Calculated properties

With HSE06, we obtain for CdIn4S3 (P2/c) a calculated bandgap of 0.00 eV.

Calculations on GaAl4P2As3 (I-4m2) with HSE06 yield a calculated bandgap of 2.17 eV.

Calculations on La5BiSe4 (I4/m) with vdW-DF-C09 yield a calculated bandgap of 0.00 eV.

Calculations on Al2CrFe5 (I4/mmm) (uniaxially strained by -1.2% along [001]) with r2SCAN (remark: doubtful: it relaxed to a cell whose proportions differ from the given one's by over 8%) yield a calculated bandgap of 0.00 eV.

Calculations on Mo2S2Se2Te2W (P3m1) (P3m1 ordered phase, 0% dissimilar pairs) with r2SCAN yield a calculated bandgap of 0.00 eV.

With mTASK, we obtain for Al4NiRu2Ti (P4mm) a calculated bandgap of 0.00 eV.

Calculations on As2CdLaLi (P3m1) ((0001) plane strained biaxially by -0.75%) with PBEsol yield a calculated bandgap of 0.72 eV.

With LDA, we obtain for In2MgSe4 (P-42m) a calculated bandgap of 0.92 eV.

Calculations on CdPb2SSe2 (I4mm) with HSE06 yield a calculated bandgap of 0.45 eV.

With rev-vdW-DF2, we obtain for tetradymite-type Sb2SeTe2 (+1.8% [1-100]/[0001] shear strain) a calculated bandgap of 0.00 eV. Experimentally, unstrained Sb2SeTe2 (R-3m) has a band gap of 0.34 eV (296 K, optical transmission).

Calculations on Co4Fe3Ni (P-4m2) (at p = 12 GPa) with HSE06 yield a calculated bandgap of 0.00 eV.

Calculations on a freestanding sheet of ordered SnSe0.5Te0.5 (under an in-plane biaxial strain of +2%) with PBEsol yield a calculated bandgap of 0.71 eV.

Calculations on Sr2Au2Bi (Immm) with HSEsol yield a calculated bandgap of 0.00 eV.

Calculations on C2F4 (P21/c) (at p = 6 GPa) with revTPSS yield a calculated bandgap of 5.52 eV.

Calculations on C5H5ClIAs (P21/m) (at p = 2 GPa) with HSE06+D3(BJ) yield a calculated bandgap of 3.04 eV.

With HSE06, we obtain for chalcopyrite CuGaS2 (uniaxially strained by +0.75% along [100]) a calculated bandgap of 2.19 eV. When unstrained CuGaS2 (chalcopyrite, I-42d) is measured, the band gap is 2.44 eV.

With HSE06, we obtain for NaO6SbSc2 (R3) a calculated bandgap of 5.31 eV.

Calculations on Fe3Au8 (C2/m) (no spin) with HSE06 yield a calculated bandgap of 0.00 eV.

Calculations on HfSbV (I4/mmm) ((110) plane strained biaxially by +0.5%) with r2SCAN yield a calculated bandgap of 0.00 eV.

With GW (G₀W₀@r2SCAN), we obtain for Ag2S3SeSnSr (P21) a calculated bandgap of 1.11 eV.

Calculations on Fe7Mn3 (P3m1) (+4.5% [0001]/[11-20] shear strain) with PBEsol yield a calculated bandgap of 0.00 eV.

Calculations on CCl3F3Ge (C2/m) (uniaxially strained by +1% along [100]) with HSE06+D3 yield a calculated bandgap of 6.46 eV.

With HSEsol, we obtain for Hg3Se4Te2Zn3 (P3m1) a calculated bandgap of 0.44 eV.

Calculations on Cu2Mn2O6Te (C2/m) with PBEsol (remark: not the ground state) yield a calculated bandgap of 0.00 eV.